DFT results

compound & symmetry & system & functional & result & lab value \\
\hline
C2 Si1 W1 & P3m1 & - & PBEsol & C$_{13}$ 130.4 GPa; C$_{33}$ 495.2 GPa; C$_{44}$ 72.59 GPa; direction-averaged Drude plasma frequency 3.825 eV; ab-plane unscreened plasma frequency 3.762 eV; Drude plasma energy ħω_p along the c axis 3.946 eV & - \\
Cd2STe & P-4m2 & - & PBEsol & C$_{13}$ 43.58 GPa; C$_{33}$ 60.21 GPa; C$_{44}$ 19.44 GPa; Poisson's ratio from the Hill-averaged bulk and shear moduli 0.365; isotropic aggregate V$_{P}$ 3.581 km/s; S-wave velocity of the polycrystalline material 1.653 km/s & - \\
TaVW2 & P4/mmm & - & r2SCAN & C$_{13}$ 194.0 GPa; C$_{33}$ 377.6 GPa; C$_{44}$ 57.32 GPa; direction-averaged Drude plasma frequency 7.691 eV; ab-plane unscreened plasma frequency 7.688 eV; Drude plasma energy ħω_p along the c axis 7.696 eV & - \\
Pt1 Rh1 Ru2 & P4mm & - & r2SCAN & C$_{13}$ 206.3 GPa; C$_{33}$ 481.3 GPa; C$_{44}$ 183.1 GPa; direction-averaged Drude plasma frequency 8.236 eV; ab-plane unscreened plasma frequency 8.820 eV; Drude plasma energy ħω_p along the c axis 6.924 eV & - \\
wurtzite aluminum nitride & - & - & PBEsol & C$_{13}$ 107.4 GPa; C$_{33}$ 355.5 GPa; C$_{44}$ 111.7 GPa; Poisson's ratio from the Hill-averaged bulk and shear moduli 0.253; theoretical Vickers hardness (H$_{v}$, empirical model) 18.09 GPa; isotropic aggregate V$_{P}$ 10.55 km/s & C13 = 99 GPa, C33 = 395 GPa (hexagonal, single crystal, 298 K), C44 = 125 GPa (wurtzite, 298 K), Poisson's ratio = 0.25 (ceramic, 298 K), Vickers hardness = 12 GPa (ceramic, hot-pressed), longitudinal speed of sound = 10.4 km/s \\
Be1 Cd1 S1 Se1 & P3m1 & - & PBEsol+D3(BJ) & C$_{13}$ 46.48 GPa; C$_{33}$ 173.4 GPa; C$_{44}$ 22.93 GPa; Poisson's ratio from the Hill-averaged bulk and shear moduli 0.327; isotropic aggregate V$_{P}$ 4.604 km/s; S-wave velocity of the polycrystalline material 2.335 km/s & - \\
Cu1 Ni1 Sn1 & I4mm & - & PBEsol & C$_{13}$ 115.7 GPa; C$_{33}$ 238.0 GPa; C$_{44}$ 49.08 GPa; direction-averaged Drude plasma frequency 6.415 eV; ab-plane unscreened plasma frequency 6.428 eV; Drude plasma energy ħω_p along the c axis 6.391 eV & - \\
IrCu & P4/mmm & - & PBE & C$_{13}$ 195.1 GPa; C$_{33}$ 235.4 GPa; C$_{44}$ 98.14 GPa; Poisson's ratio from the Hill-averaged bulk and shear moduli 0.358; isotropic aggregate V$_{P}$ 4.514 km/s; S-wave velocity of the polycrystalline material 2.126 km/s & - \\
TaWC & P3m1 & - & PBEsol & C$_{13}$ 195.1 GPa; C$_{33}$ 549.2 GPa; C$_{44}$ 165.3 GPa; direction-averaged Drude plasma frequency 5.761 eV; ab-plane unscreened plasma frequency 5.534 eV; Drude plasma energy ħω_p along the c axis 6.191 eV & - \\
TiCoAg2 & P4mm & - & PBEsol & C$_{13}$ 126.8 GPa; C$_{33}$ 143.1 GPa; C$_{44}$ 63.83 GPa; direction-averaged Drude plasma frequency 4.016 eV; ab-plane unscreened plasma frequency 3.859 eV; Drude plasma energy ħω_p along the c axis 4.312 eV & - \\
MgGeN$_{2}$ (magnesium germanium nitride) & I$\bar{4}$2d & - & LDA & C$_{13}$ 144.2 GPa; C$_{33}$ 188.6 GPa; C$_{44}$ 140.9 GPa; Poisson's ratio from the Hill-averaged bulk and shear moduli 0.286; isotropic aggregate V$_{P}$ 7.810 km/s; S-wave velocity of the polycrystalline material 4.278 km/s & - \\
As1 Cs1 Sn1 & P6$_{3}$mc & - & LDA & C$_{13}$ 19.64 GPa; C$_{33}$ 52.87 GPa; C$_{44}$ 21.33 GPa; Poisson's ratio from the Hill-averaged bulk and shear moduli 0.255; isotropic aggregate V$_{P}$ 3.203 km/s; S-wave velocity of the polycrystalline material 1.836 km/s & - \\
Sc2GaN3 & I4/mmm & -3% uniaxial strain along [001] & PBEsol & C$_{13}$ 156.3 GPa; C$_{33}$ 486.1 GPa; C$_{44}$ 156.6 GPa; energy difference ΔE with respect to the unstrained lattice 9.993 meV atom⁻¹; applied uniaxial stress (σ > 0 for tension) -10.16 GPa; Poisson's ratio from the Hill-averaged bulk and shear moduli 0.226 & - \\
Al1 Cu1 Pt1 & P3m1 & - & PBEsol & C$_{13}$ 125.4 GPa; C$_{33}$ 311.6 GPa; C$_{44}$ 61.47 GPa; direction-averaged Drude plasma frequency 7.003 eV; ab-plane unscreened plasma frequency 6.643 eV; Drude plasma energy ħω_p along the c axis 7.674 eV & - \\
omega-zirconium & P6/mmm & - & PBEsol & C$_{13}$ 51.07 GPa; C$_{33}$ 205.7 GPa; C$_{44}$ 32.83 GPa; Poisson's ratio from the Hill-averaged bulk and shear moduli 0.306; isotropic aggregate V$_{P}$ 4.883 km/s; S-wave velocity of the polycrystalline material 2.584 km/s & Poisson's ratio = 0.311 (ultrasonic velocities), longitudinal speed of sound = 4.996 km/s (polycrystal, ultrasonic interferometry at about 7-11 GPa), transverse speed of sound = 2.616 km/s (polycrystal, ultrasonic interferometry at about 7-11 GPa) \\
NiAs-type lanthanum monoiodide & - & - & PBEsol & C$_{13}$ 38.65 GPa; C$_{33}$ 92.89 GPa; C$_{44}$ 56.95 GPa; Poisson's ratio from the Hill-averaged bulk and shear moduli 0.220; isotropic aggregate V$_{P}$ 3.753 km/s; S-wave velocity of the polycrystalline material 2.249 km/s & - \\
WC-type VN & P-6m2 & - & PBEsol & C$_{13}$ 144.6 GPa; C$_{33}$ 955.0 GPa; C$_{44}$ 298.9 GPa; Poisson's ratio from the Hill-averaged bulk and shear moduli 0.192; isotropic aggregate V$_{P}$ 10.69 km/s; S-wave velocity of the polycrystalline material 6.599 km/s & VN (Fm-3m): Poisson's ratio = 0.256 (film, VRH average of measured elastic constants) \\
δ′-niobium nitride & - & - & PBEsol & C$_{13}$ 179.9 GPa; C$_{33}$ 668.8 GPa; C$_{44}$ 212.8 GPa; Poisson's ratio from the Hill-averaged bulk and shear moduli 0.242; isotropic aggregate V$_{P}$ 8.582 km/s; S-wave velocity of the polycrystalline material 5.004 km/s & NbN (hexagonal epsilon-NbN, P63/mmc): Poisson's ratio = 0.272 (ceramic, 300 K, ultrasonic interferometry), longitudinal speed of sound = 8.77 km/s (ceramic, 300 K, ultrasonic interferometry), transverse speed of sound = 4.91 km/s (ceramic, 300 K, ultrasonic interferometry) \\
Al2 As1 Ga1 Sb2 & I$\bar{4}$m2 & - & PBE & C$_{13}$ 38.40 GPa; C$_{33}$ 81.63 GPa; C$_{44}$ 40.08 GPa; Poisson's ratio from the Hill-averaged bulk and shear moduli 0.250; theoretical Vickers hardness (H$_{v}$, empirical model) 4.846 GPa; isotropic aggregate V$_{P}$ 4.672 km/s & - \\
gamma-molybdenum monocarbide & P$\bar{6}$m2 & - & PBEsol & C$_{13}$ 178.8 GPa; C$_{33}$ 898.2 GPa; C$_{44}$ 274.7 GPa; Poisson's ratio from the Hill-averaged bulk and shear moduli 0.220; isotropic aggregate V$_{P}$ 9.014 km/s; S-wave velocity of the polycrystalline material 5.401 km/s & MoC (phase not stated): Poisson's ratio = 0.2038 (298 K, sample density 7.60 g/cm3, not fully dense) \\
C2 V1 Zr1 & P4/mmm & - & PBEsol & C$_{13}$ 108.0 GPa; C$_{33}$ 575.7 GPa; C$_{44}$ 161.7 GPa; Poisson's ratio from the Hill-averaged bulk and shear moduli 0.216; isotropic aggregate V$_{P}$ 8.855 km/s; S-wave velocity of the polycrystalline material 5.332 km/s & - \\
hexagonal H$_{2}$CdO$_{2}$ & - & - & PBE+D3(BJ) & C$_{13}$ 22.61 GPa; C$_{33}$ 54.43 GPa; C$_{44}$ 17.52 GPa; Poisson's ratio from the Hill-averaged bulk and shear moduli 0.291 & - \\
D022-TiGa$_{3}$ & - & - & PBEsol & C$_{13}$ 52.85 GPa; C$_{33}$ 213.3 GPa; C$_{44}$ 80.98 GPa; Poisson's ratio from the Hill-averaged bulk and shear moduli 0.205; isotropic aggregate V$_{P}$ 5.662 km/s; S-wave velocity of the polycrystalline material 3.447 km/s & - \\
TiMoGe2 & P4mm & - & r2SCAN & C$_{13}$ 101.1 GPa; C$_{33}$ 359.2 GPa; C$_{44}$ 68.80 GPa; direction-averaged Drude plasma frequency 5.168 eV; ab-plane unscreened plasma frequency 6.010 eV; Drude plasma energy ħω_p along the c axis 2.809 eV & - \\
InAlN2 & R3m & - & PBEsol & C$_{13}$ 88.64 GPa; C$_{33}$ 345.1 GPa; C$_{44}$ 61.21 GPa; Poisson's ratio from the Hill-averaged bulk and shear moduli 0.299; theoretical Vickers hardness (H$_{v}$, empirical model) 11.33 GPa; isotropic aggregate V$_{P}$ 6.921 km/s & - \\
VNbCS & R3m & - & r2SCAN & C$_{13}$ 158.9 GPa; C$_{33}$ 324.6 GPa; C$_{44}$ 95.99 GPa; direction-averaged Drude plasma frequency 3.928 eV; ab-plane unscreened plasma frequency 4.525 eV; Drude plasma energy ħω_p along the c axis 2.311 eV & - \\
wurtzite cadmium selenide & P6$_{3}$mc & - & PBEsol & C$_{13}$ 38.03 GPa; C$_{33}$ 82.37 GPa; C$_{44}$ 12.69 GPa; Poisson's ratio from the Hill-averaged bulk and shear moduli 0.370; isotropic aggregate V$_{P}$ 3.576 km/s; S-wave velocity of the polycrystalline material 1.623 km/s & C13 = 39.3 GPa (hexagonal, point group 6mm, single crystal), C33 = 83.6 GPa (hexagonal), C44 = 13.2 GPa, Poisson's ratio = 0.37, longitudinal speed of sound = 3.68 km/s (polycrystal, 295 K, ultrasonic pulse-echo), transverse speed of sound = 1540 m/s (hexagonal, class 6mm, piezoelectrically stiffened shear mode v4D) \\
Cu2 Ir1 Rh1 & P3m1 & - & PBEsol & C$_{13}$ 139.6 GPa; C$_{33}$ 376.0 GPa; C$_{44}$ 77.24 GPa; direction-averaged Drude plasma frequency 5.829 eV; ab-plane unscreened plasma frequency 6.067 eV; Drude plasma energy ħω_p along the c axis 5.321 eV & - \\
AlB2-type TaB2 & P6/mmm & - & r2SCAN & C$_{13}$ 212.1 GPa; C$_{33}$ 461.9 GPa; C$_{44}$ 228.8 GPa; direction-averaged Drude plasma frequency 9.348 eV; ab-plane unscreened plasma frequency 9.204 eV; Drude plasma energy ħω_p along the c axis 9.629 eV & - \\
AlI (aluminum monoiodide) & P6$_{3}$/mmc & - & PBEsol & C$_{13}$ 16.77 GPa; C$_{33}$ 51.91 GPa; C$_{44}$ 15.74 GPa; Poisson's ratio from the Hill-averaged bulk and shear moduli 0.231; isotropic aggregate V$_{P}$ 2.346 km/s; S-wave velocity of the polycrystalline material 1.388 km/s & - \\
Ni1 Pd1 Sn2 & P$\bar{3}$m1 & - & r2SCAN & C$_{13}$ 93.03 GPa; C$_{33}$ 190.3 GPa; C$_{44}$ 73.36 GPa; direction-averaged Drude plasma frequency 6.952 eV; ab-plane unscreened plasma frequency 7.808 eV; Drude plasma energy ħω_p along the c axis 4.802 eV & - \\
Si2 Ta1 Zr1 & P4/mmm & - & PBEsol & C$_{13}$ 39.43 GPa; C$_{33}$ 361.6 GPa; C$_{44}$ 27.99 GPa; direction-averaged Drude plasma frequency 4.326 eV; ab-plane unscreened plasma frequency 4.336 eV; Drude plasma energy ħω_p along the c axis 4.308 eV & - \\